Benchmark for (C4N2S6F4)(AsF6)2 (P-1)

### Volume
| source | value | notes |
|---|---|---|
| r²SCAN+rVV10 | 13.75 Å³/atom | calculated |
| lab | 14.55 Å³/atom | 173 K, diffraction |